Simulation summary

BaLaI5 [P21/m] | r²SCAN+rVV10 | volume 44.1 A^3/atom
Pd3 Zn1 [#194] | r2SCAN | volume 14.6 A^3/atom
C1 Ca1 Cu2 O9 Ra4 [#38] | r2SCAN (remark: Its Cu is formally divalent, but has no moment here. Opposed spins weren't tried, and may lie lower and have a far wider gap, so this state and its values may be false) | volume 16.8 A^3/atom
Cs2MnSe2 [Ibam] | r²SCAN+rVV10 | volume 35.6 A^3/atom [measured: volume 36.33 Å³/atom (diffraction)]